formula, space group, system, functional, result, lab value
trigonal MoTiSiGe, P3m1, periodic 1/1 multilayer, DFT (PBE), enthalpy of formation -0.30 eV per atom, -
orthorhombic ordered ScTa0.5Nb0.5O4, Cmmm, periodic 2/2 multilayer, DFT (PBE), electron effective mass m* 0.98 m_0, -
monoclinic SnZrGeSiO8, Pm, periodic 1/1 multilayer, SevenNet-0 (machine-learned potential), V/N 10.8 Å3/atom, -
Sc2TaNbAuAg, Cm, 1 + 1 superlattice, DFT (PBE), mass per unit volume 9.592 g cm⁻³; average distance from each atom to its closest neighbor 2.964 Å; cell parameter a 12.89 Å; lattice parameter b 3.045 Å; unit-cell edge length c 6.071 Å; interaxial angle β in the conventional cell 103.7 deg, -
AlFeCo2, P4/mmm, -, DFT (PBEsol), enthalpy of formation -0.32 eV per atom, "AlFeCo2 (alloy, Pm-3m): formation enthalpy -90 kJ/mol (298 K, high-temperature direct synthesis calorimetry)"
tetragonal ordered Cd0.5Zn0.5Se, P-4m2, -, DFT (PBE), cell parameter a 4.197 Å; unit-cell edge length c 6.016 Å; mass per unit volume 5.260 g cm⁻³; average distance from each atom to its closest neighbor 2.544 Å; mean nearest-neighbour (NN) distance of selenium for a coordination number of 4 2.584 Å, -
Ge2SbBiSe5, -, "nanosheet, bilayer, one layer rotated by 180°, Se directly above Sb", RPBE, calculated minimum direct energy gap 0.422 eV, -
trigonal ordered SnS0.5Se1.5, P3m1, -, PBE+D3(BJ), V/N 24.8 Å3/atom, -
indium monosulfide, -, nanosheet, revPBE+D3(BJ), electron affinity 4.41 eV, -
Co2Ni2GeSi3, Pm, -, DFT (PBEsol), mean nearest-neighbour (NN) distance of nickel for a coordination number of 10 2.502 Å, -
MoSeTe, -, "nanosheet, bilayer, one layer rotated by 180°, Te directly above Se", hybrid DFT (HSE06), calculated band gap 1.23 eV, -
NaAgIn2Se4, I-4, 1 + 1 superlattice, WC, electron effective mass m* 0.10 m_0, -